tetragonal YIrAs (I4_1md) by DFT-r2SCAN => CIE 1976 lightness 75, CIE a* -7, CIE b* 7, CIELAB chroma C* 10
xenotime-type scandium orthophosphate by DFT-HSE06 => calculated bandgap 6.70 eV [observed: optical gap = 7.0 eV (single crystal, excitonic)]